Calculated properties

- chalcopyrite AgInSe2 (I-42d), Ti substituting for In, 1 in 8: PET-OMat-S (machine-learned potential) substitution energy -0.82 eV
- orthorhombic Ba4FeCuO4F4 (Cmmm): PBEsol density of states within about 0.4 eV of the Fermi level 0.153 states/eV per atom, largest spin moment on one atom 2.692 μB, energy of mixing from Ba2CuO2F2 and Ba2FeO2F2 in the I4/mmm structure -31.20 meV/atom
- orthorhombic La2NiSb (Pnma): PBEsol volume 26.5 Å³/atom
- Cd6S4SeTe (R3), In substituting for Cd (next to 3 S and 1 Se), 1 in 12: LDA (remark: doubtful: the moment doesn't fit the electron count, so bands are partly filled on this k-mesh) net spin moment of the cell 0.782 μB, largest spin moment on one atom 0.176 μB
- A-site-ordered perovskite YFe4Cu3O12: r2SCAN (remark: doubtful) lattice constant a 7.281 Å [measured: a = 7.308 Å (300 K, diffraction)]
- tetragonal LaPtAuSi2 (100) surface (P4/nmm), d_slab = 12.9 Å: optB86b-vdW density of states within about 0.2 eV of the Fermi level 0.497 states/eV per atom
- tetragonal tantalum diarsenide (110) surface (I4/mmm), d_slab = 9.6 Å: optB88-vdW (remark: doubtful: it includes the strain energy of another functional's geometry) surface energy 0.75 J/m2
- tetragonal Hf2Zn (100) surface (I4/mmm), d_slab = 9.6 Å: r2SCAN mean distance to the nearest neighbour 2.840 Å, distance between the film's outermost nuclei 7.920 Å, shortest distance between two atoms 2.818 Å
- wurtz-stannite MgCu2SiSe4, W dopant on a Si site (WSi), sublattice concentration 1/4: r2SCAN lattice constant a 7.989 Å, lattice constant b 6.806 Å, lattice constant c 6.542 Å, mean distance from the doped site to its 4 nearest neighbours 2.428 Å, change in volume per atom 1.231 %
- tetragonal Tl2HgSnTe4 (I-42m): r2SCAN lattice constant a 8.626 Å, lattice constant c 7.299 Å, density 7.574 g/cm³, mean distance to the nearest neighbour 3.009 Å, mean distance from Tl to its 10 nearest neighbours 3.657 Å [measured: a = 8.397, c = 7.157 Å (tetragonal)]
- tetragonal MgGa2Al2 (100) surface (I4/mmm), d_slab = 4.1 Å: r2SCAN mean distance to the nearest neighbour 2.623 Å, distance between the film's outermost nuclei 2.455 Å, shortest distance between two atoms 2.538 Å
- monoclinic Sr4PSbI2 (P2/m): PET-MAD-S 1.6 (machine-learned potential) formation energy -1.69 eV/atom
- orthorhombic Ru2PtCuAl2 (Cmmm), neutral Ru-on-Cu antisite defect (RuCu), 24-atom simulation cell: HSE06 density of states within about 0.4 eV of the Fermi level 0.434 states/eV per atom
- NbNi2Al (P63/mmc), Cd substituting for Al, 1 in 8: r2SCAN lattice constant a 4.045 Å, lattice constant c 7.665 Å, mean distance from the doped site to its 6 nearest neighbours 2.518 Å, change in volume per atom 1.253 %
- hexagonal Ta3InB2 (P6_3/mmc): PBEsol density of states within about 0.4 eV of the Fermi level 0.291 states/eV per atom
- monoclinic Y2O3 (C2/m): r2SCAN mean distance from Y to its 6 nearest neighbours 2.316 Å